Computed values

## cubic VRuFeIn (F-43m)
LAK results
remark: doubtful: the gap is so narrow that the bands may be crossed or inverted
computed min. direct gap: 0.630 eV

## AgBGe4N4 (P-43m)
DD-RSH-CAM results
computed min. direct gap: 2.975 eV

## monoclinic LiCdInSe3 (Cm), ε_biax = +3% in the (010) plane, all other strains zero
r2SCAN results
computed min. direct gap: 1.391 eV

## monoclinic Sn3Pb3S2Te4 (Pm)
HSE06 results
computed min. direct gap: 0.345 eV

## monoclinic C5H5FIN (P21/m), at 1.5 GPa
HSE06+D3 results
computed min. direct gap: 3.008 eV

## trigonal Te (P3121), -1.2% axial strain in the [0001] direction
BLYP results
computed min. direct gap: 0.616 eV
measured: unstrained Te (P3221): band gap 0.33 eV

## monoclinic Zn2Ti2SnO8 (C2/m)
HSE06 results
computed min. direct gap: 4.337 eV

## orthorhombic BTe (Fmm2)
HSE06 results
computed min. direct gap: 3.174 eV

## chalcopyrite CdSiAs2, -2% axial strain in the [001] direction
TASK results
computed min. direct gap: 1.764 eV
measured: unstrained CdSiAs2 (I-42d): band gap 1.6 eV

## rhombohedral Ga7Sb3As4 (R3m)
HSE06 results
computed min. direct gap: 0.158 eV

## hexagonal RbBeAs (P63/mmc)
HSE06 results
computed min. direct gap: 1.459 eV
G_VRH: 30.95 GPa
isotropic Young's modulus in the Voigt–Reuss–Hill (VRH) scheme: 74.18 GPa
single-crystal elastic constant C11: 114.4 GPa
single-crystal elastic constant C12: 25.41 GPa
single-crystal elastic constant C13: 7.38 GPa

## orthorhombic ordered In0.25Al0.75P0.75As0.25 (Pmm2)
PBEsol0 results
computed min. direct gap: 2.879 eV